tetragonal Al4IrRh3 [No. 123] | HISS+SOC | density of states within about 0.2 eV of the Fermi energy: 0.146 states/eV per atom
hexagonal GdSH [No. 187] | DFT (r2SCAN) | polycrystalline shear modulus in the Voigt-Reuss-Hill approximation: 70.13 GPa | Hill Young's modulus EH: 168.7 GPa | elastic constant C11: 199.4 GPa | elastic constant C12: 59.23 GPa | elastic constant C13: 32.47 GPa | elastic constant C33: 204.1 GPa
trigonal NiLaO6Br [No. 149] | BLYP (remark: not the ground state; doubtful) | ΔHf: -1.11 eV atom⁻¹
tetragonal Au2PdCoFe4 [No. 139] | TASK | net spin moment: 1.83 μ_B/atom
tetragonal CuF2 [No. 136] | MACE-MPA-0 (machine-learned potential) | cell volume per atom: 11.7 Å³/atom; vs expt.: CuF2 (P21/c): volume = 11.45 Å³/atom (diffraction)
tetragonal PtPd4Mg5 [No. 123], shear strain of +2.25% between the [100] and [001] directions | hybrid DFT (HSE06) (remark: doubtful) | density of states within about 0.2 eV of the Fermi energy: 0.229 states/eV per atom
orthorhombic CH2ClI [No. 33], external pressure of 2 GPa | rVV10 | me*: 1.07 m0
PtTi4Al5 [P4/m], -1.2% uniaxial strain along [001] | DFT (r2SCAN) | cell length a: 7.243 Å | unit-cell edge length c: 2.996 Å | calculated density: 5.509 g cm⁻³ | average nearest-neighbour interatomic distance: 2.679 Å | shortest Pt–neighbor distance in the first coordination shell: 2.582 Å | longest Pt bond length in the first coordination shell: 2.582 Å
Ta5Zn3 [I4/mcm] | PET-MAD-S 1.6 (machine-learned potential) | ΔHf: 0.00 eV atom⁻¹
cubic ZnNaCs2F6 [No. 225] | hybrid DFT (HSE06) | cell volume per atom: 17.1 Å³/atom
Co2Ag2Cu3 [R3m] | EAM (force field) (remark: without LO-TO splitting) | highest-frequency Γ mode without LO–TO splitting: 275 cm^-1
MoO3-II [No. 11], (001) biaxial strain, ε = -0.5% | rev-vdW-DF2 | calculated energy band gap: 1.68 eV; vs expt.: unstrained MoO3 (Pnma): band gap = 2.8 eV (powder, diffuse reflectance)